Calculated properties

brannerite-type thorium titanate by r2SCAN+rVV10 => volume 12.8 Å³ per atom; vs observed: volume = 12.86 Å³/atom (diffraction)
Cl5KSr2 [I4/mcm, no. 140] by r2SCAN+rVV10 => volume 26.8 Å³ per atom
C4CaLu [C2/m, no. 12] by r²SCAN => volume 14.1 Å³ per atom
CaGeI4La2 [P-3m1, no. 164] by r2SCAN+rVV10 => volume 38.6 Å³ per atom
barium hexafluorogermanate (BaGeF6) [R-3m, no. 166] by r²SCAN => volume 13.8 Å³ per atom; vs observed: volume = 13.63 Å³/atom (diffraction)
calcium fluoroberyllate (CaBeF4) [I41/amd, no. 141] by r2SCAN+rVV10 => volume 11.8 Å³ per atom
α-gallium trifluoride by HSE06+D3 => volume 11.6 Å³ per atom; vs observed: volume = 11.77 Å³/atom (293 K, diffraction)
1T-niobium ditelluride by vdW-DF3-opt2 => volume 26.3 Å³ per atom; vs observed: NbTe2 (C2/m): volume = 26.20 Å³/atom (diffraction)
Be2Cl6Mg [Ccce, no. 68] by r2SCAN+rVV10 => volume 21.5 Å³ per atom
O8RbSbW2 [Cc, no. 9] by r2SCAN+rVV10 => volume 13.9 Å³ per atom
CrKSe4Sn [Pm, no. 6] by r2SCAN+rVV10 => volume 27.6 Å³ per atom
cadmium gallium telluride (CdGa2Te4) [I-42m, no. 121] by r2SCAN+rVV10 => volume 31.7 Å³ per atom; vs observed: CdGa2Te4 (I-4): volume = 31.32 Å³/atom (diffraction)
AgNd3S7Sn [P63, no. 173], without spin polarization by r²SCAN => volume 23.1 Å³ per atom
AcBiTe4 [P4/nmm] by r2SCAN+rVV10 => volume 33.1 Å³ per atom
InBN2 [R-3m] by HSE => volume 12.4 Å³ per atom
Ga4P4Se3S13 [P1] by r2SCAN+rVV10 => volume 23.9 Å³ per atom
Rh9Ti5 [P-1, no. 2] by r²SCAN => volume 14.4 Å³ per atom
AcKNb2O6 [P4/mmm, no. 123] by r²SCAN => volume 13.4 Å³ per atom
Cd12Hg2La2Zn3 [C2/m, no. 12] by r²SCAN => volume 21.6 Å³ per atom
TiNiSi-type CoGeMn by r²SCAN => volume 13.0 Å³ per atom
sodium hexafluorohafnate (Na2HfF6) [P21/c, no. 14] by r²SCAN => volume 12.7 Å³ per atom
RbAuBr2Cl [C2/m] by r2SCAN+rVV10 => volume 30.9 Å³ per atom
Cu3LiP4Sc2 [P3m1, no. 156] by r2SCAN+rVV10 => volume 15.5 Å³ per atom
FGT (Fe3GeTe2) [P63/mmc, no. 194] by r2SCAN+rVV10 => volume 19.4 Å³ per atom